Simulation summary

According to r2SCAN, lanthanum iron silicide (LaFeSi₂) [R-3m, No. 166] has a mean net atomic charge of La from Bader analysis of 1.40 e, a mean net atomic charge of Fe from Bader analysis of -0.41 e and a mean net atomic charge of Si from Bader analysis of -0.49 e. At the r2SCAN level, VPd6Cu5 [Cmmm] shows a density of states at the Fermi energy of 0.46 per eV per atom. At the r2SCAN level, the Mo-Ru-Ga compound Mo₂Ru₃Ga [P4/mmm, No. 123] shows a volume of 14.2 Å3/atom. According to r2SCAN+rVV10, BrHg₂Sb [Pmma, No. 51] has a Bader volume averaged over Hg sites of 29.7 Å3, a Bader volume averaged over Sb sites of 33.4 Å3 and a Bader volume averaged over Br sites of 35.6 Å3. At the r2SCAN level, the Sr-La-Au compound SrLaAu₂ [Amm2, No. 38] shows a 450 nm reflectance of 36 %, a 550 nm reflectance of 51 %, a 633 nm reflectance of 60 % and a 650 nm reflectance of 61 %. According to r2SCAN, the Y-Fe-Ni compound YFeNi₄ [P-6m2, No. 187] has a CIELAB lightness L* of 83, a CIE 1976 a* coordinate of 0.00, a b* (CIELAB color) of 2 and a CIELAB chroma of 2. According to r2SCAN+rVV10, C₆H₉O₉P₃ [P-1, No. 2] has a formation energy per atom of -1.05 eV atom⁻¹. At the r2SCAN level, ClHSr [P4/nmm, No. 129] shows an electric field gradient (EFG) Vzz at strontium nuclei of 0.74 ×10²¹ V/m², an EFG asymmetry parameter η at the Sr site of 0.00, a magnitude of e²qQ/h at the Sr site of 5.48 MHz, a highest-frequency Sr NQR line of 0.913 MHz, an electric field gradient (EFG) Vzz at hydrogen nuclei of 0.008 ×10²¹ V/m² and an EFG asymmetry parameter η at the H site of 0.00. According to r2SCAN, silver selenide (Ag₅Se) [Cmmm, No. 65] has a number of electrons in occupied 4d states per Ag atom of 9.9, an Ag 4d-band center vs. EF (occupied states) of -4.64 eV, a number of electrons in occupied 4p states per Se atom of 4.8 and a Se 4p-band center vs. EF (occupied states) of -3.65 eV. According to r2SCAN, CaCoGa4 [Pmma] has a mean imaginary part of the interband dielectric function from 800 to 2500 nm of 22. At the r2SCAN level, the Mg-Zn compound Mg₅Zn₆ [Cmmm, No. 65] shows a CIELAB lightness L* of 92, a CIE 1976 a* coordinate of -1, a b* (CIELAB color) of -2 and a CIELAB chroma of 2. At the r2SCAN+rVV10 level, ClNpO [R-3m, No. 166] shows an absolute local spin moment on Np including SOC of 3.16 μ_B. According to r2SCAN, Pd3Pt [Cmmm] has a volume of 15.0 Å3/atom. According to r2SCAN, the Fe-Co-Pt compound FeCoPt₆ [P4/mmm, No. 123] has a density of states at the Fermi level with spin-orbit coupling of 0.84 per eV per atom and an E_coh (SOC) of 5.21 eV atom⁻¹. At the r2SCAN level, barium tantalum oxide (Ba₄Ta₂O₉) [C2/c, No. 15] shows a volume of 16.6 Å3/atom. As measured, Ba4Ta2O9 (P63/m) has a volume of 17.83 Å³/atom (diffraction). According to r2SCAN, TbIr2Ge2 [P4/nmm] has a minimum iridium–germanium bond distance d_min of 2.40 Å and a minimum terbium–iridium bond distance d_min of 3.20 Å.